Calculated properties

[DFT-r2SCAN] orthorhombic Na₃BO₃ (Pmmn): mean atomic volume = 12.0 Å³/atom [lab value: Na3BO3 (P21/c): volume 12.18 Å³/atom (diffraction)]
[r2SCAN+rVV10] cubic NaMgAs (F4̄3m): mean atomic volume = 22.6 Å³/atom [lab value: NaMgAs (P4/nmm): volume 23.26 Å³/atom (diffraction)]